First-principles data

CuCdSe2O6 [P21/c] | revTPSS | volume: 14.5 Å³/atom [measured: volume 14.13 Å³/atom (293 K, diffraction)]
pyrite-type NiSe2 [Pa-3] | r2SCAN+D3 | volume: 17.8 Å³/atom [measured: volume 17.67 Å³/atom (diffraction)]
rock-salt HfC [Fm-3m] | DFT (PBEsol) | volume: 12.3 Å³/atom
witherite (BaCO3) [Pnma] | MACE-MPA-0 (a learned potential that was trained on PBE), at its own relaxed structure and not DFT's | volume: 15.9 Å³/atom [measured: volume 15.23 Å³/atom (diffraction)]